Computed values

We ran PBEsol on GdPd$_2$In in Fm$\bar{3}$m and found that its volume per atom is 19 Å3/atom. As measured, it has a volume of 19.27 Å³/atom (diffraction).
We ran r²SCAN on In$_2$GaAlTe$_4$ in C2 and found that its volume per atom is 34 Å3/atom.